C4H10N2O4 (P212121) | MACE-MPA-0+D3(BJ) (machine-learned potential) | atomic volume: 8.2 A^3/atom; vs measured: volume 8.11 Å³/atom (diffraction)
calcium ferrite-type CaAl2O4 (Pnma), biaxial ε_∥ = -3%, (001) plane | r2SCAN | calculated E_g: 5.18 eV